crystal & space group & case & observed & method & remark & result \\
\hline
cubic Co$_{6}$TaW & Fm-3m & - & - & MACE-MPA-0 (machine-learned potential) & - & VRH shear modulus G 128.1 GPa; Hill Young's modulus E$_{H}$ 325.6 GPa; elastic constant C$_{11}$ 366.0 GPa; elastic constant C$_{12}$ 172.5 GPa; elastic constant C$_{44}$ 154.6 GPa; Poisson's ratio from the Hill-averaged bulk and shear moduli 0.271 \\
hexagonal MoTe$_{8}$W$_{3}$ & P-6m2 & - & - & r2SCAN+rVV10 & - & VRH shear modulus G 31.72 GPa; Hill Young's modulus E$_{H}$ 75.32 GPa; elastic constant C$_{11}$ 136.7 GPa; elastic constant C$_{12}$ 28.51 GPa; elastic constant C$_{13}$ 11.19 GPa \\
Cu2AlGaO4 & P-3m1 & - & - & SevenNet-0 (machine-learned potential) & - & VRH shear modulus G 56.79 GPa; Hill Young's modulus E$_{H}$ 152.8 GPa; elastic constant C$_{11}$ 237.3 GPa; elastic constant C$_{12}$ 86.62 GPa; elastic constant C$_{13}$ 103.2 GPa; elastic constant C$_{33}$ 507.8 GPa \\
cubic CaMn$_{2}$O$_{6}$Sr & Fm-3m & - & - & MACE-MPA-0 (machine-learned potential) & not the ground state & VRH shear modulus G 89.00 GPa; Hill Young's modulus E$_{H}$ 218.3 GPa; elastic constant C$_{11}$ 246.8 GPa; elastic constant C$_{12}$ 76.23 GPa; elastic constant C$_{44}$ 91.56 GPa; Poisson's ratio from the Hill-averaged bulk and shear moduli 0.227 \\
monoclinic GeNiPtSi & Pm & - & - & PET-OMat-S (machine-learned potential) & - & VRH shear modulus G 56.70 GPa; Hill Young's modulus E$_{H}$ 151.3 GPa; Poisson's ratio from the Hill-averaged bulk and shear moduli 0.334; speed of sound (longitudinal, polycrystalline) 4.738 km/s; transverse acoustic velocity v$_{T}$ in polycrystalline form 2.366 km/s; Θ$_{D}$ (elastic) 323.9 K \\
CoPtGeSi & Pm & - & - & PET-OMat-S (machine-learned potential) & - & VRH shear modulus G 70.17 GPa; Hill Young's modulus E$_{H}$ 184.2 GPa; Poisson's ratio from the Hill-averaged bulk and shear moduli 0.313; speed of sound (longitudinal, polycrystalline) 5.015 km/s; transverse acoustic velocity v$_{T}$ in polycrystalline form 2.618 km/s; Θ$_{D}$ (elastic) 358.5 K \\
cubic As$_{4}$GaIn$_{3}$ & P-43m & - & - & PET-OMat-S (machine-learned potential) & - & VRH shear modulus G 26.91 GPa; Hill Young's modulus E$_{H}$ 68.65 GPa; elastic constant C$_{11}$ 74.92 GPa; elastic constant C$_{12}$ 38.92 GPa; elastic constant C$_{44}$ 35.24 GPa; Poisson's ratio from the Hill-averaged bulk and shear moduli 0.275 \\
Ga3PNSb & Imm2 & - & - & PET-OMat-S (machine-learned potential) & - & VRH shear modulus G 34.13 GPa; Hill Young's modulus E$_{H}$ 88.58 GPa \\
rhombohedral Pb$_{2}$SeTe & R-3m & - & - & PBE & - & VRH shear modulus G 25.57 GPa; Hill Young's modulus E$_{H}$ 63.93 GPa; elastic constant C$_{11}$ 75.07 GPa; elastic constant C$_{12}$ 21.09 GPa; elastic constant C$_{13}$ 32.07 GPa; elastic constant C$_{33}$ 62.95 GPa \\
tetragonal CoFe$_{3}$NiPt & P4mm & - & - & MACE-MPA-0 (machine-learned potential) & - & VRH shear modulus G 73.19 GPa; Hill Young's modulus E$_{H}$ 193.8 GPa; elastic constant C$_{11}$ 295.0 GPa; elastic constant C$_{12}$ 74.07 GPa; elastic constant C$_{13}$ 170.5 GPa; elastic constant C$_{33}$ 239.4 GPa \\
tetragonal Ba$_{3}$Hf$_{2}$O$_{9}$Zr & P4/mmm & - & - & MACE-MPA-0 (machine-learned potential) & - & VRH shear modulus G 92.84 GPa; Hill Young's modulus E$_{H}$ 232.4 GPa; Poisson's ratio from the Hill-averaged bulk and shear moduli 0.252; speed of sound (longitudinal, polycrystalline) 6.156 km/s; transverse acoustic velocity v$_{T}$ in polycrystalline form 3.546 km/s; Θ$_{D}$ (elastic) 474.8 K \\
hexagonal S$_{6}$SiW$_{6}$Zn & P-6 & - & - & PET-OMAD-S (machine-learned potential) & - & VRH shear modulus G 37.41 GPa; Hill Young's modulus E$_{H}$ 95.47 GPa; elastic constant C$_{11}$ 122.4 GPa; elastic constant C$_{12}$ 19.89 GPa; elastic constant C$_{13}$ 16.83 GPa; elastic constant C$_{33}$ 354.4 GPa \\
cubic barium tin oxide & Pm-3m & relaxed from Pm-3m & shear modulus = 99.9 GPa (polycrystal, 95% dense, ultrasonic pulse-echo), Young's modulus = 244 GPa (ceramic, 298 K, 95% dense), Poisson's ratio = 0.22 (ceramic, 298 K, 95% dense, derived from measured E and G) & MACE-MPA-0+D3(BJ) (machine-learned potential) & - & VRH shear modulus G 87.54 GPa; Hill Young's modulus E$_{H}$ 217.4 GPa; elastic constant C$_{11}$ 264.3 GPa; elastic constant C$_{12}$ 78.53 GPa; elastic constant C$_{44}$ 84.14 GPa; Poisson's ratio from the Hill-averaged bulk and shear moduli 0.242 \\
Al3NPAs & P3m1 & - & - & PBE & doubtful & VRH shear modulus G 34.43 GPa; Hill Young's modulus E$_{H}$ 91.53 GPa; elastic constant C$_{11}$ 126.7 GPa; elastic constant C$_{12}$ 73.92 GPa; elastic constant C$_{13}$ 54.74 GPa; elastic constant C$_{33}$ 187.8 GPa \\
monoclinic CrHf$_{3}$N$_{4}$ & C2/m & - & - & MACE-MPA-0 (machine-learned potential) & - & VRH shear modulus G 97.87 GPa; Hill Young's modulus E$_{H}$ 255.0 GPa; Poisson's ratio from the Hill-averaged bulk and shear moduli 0.303; speed of sound (longitudinal, polycrystalline) 5.343 km/s; transverse acoustic velocity v$_{T}$ in polycrystalline form 2.841 km/s; Θ$_{D}$ (elastic) 424.8 K \\
rhombohedral AlRe$_{3}$ & R-3m & - & - & MACE-MPA-0 (machine-learned potential) & - & VRH shear modulus G 71.68 GPa; Hill Young's modulus E$_{H}$ 200.2 GPa; elastic constant C$_{11}$ 480.1 GPa; elastic constant C$_{12}$ 281.5 GPa; elastic constant C$_{13}$ 217.1 GPa; elastic constant C$_{33}$ 508.8 GPa \\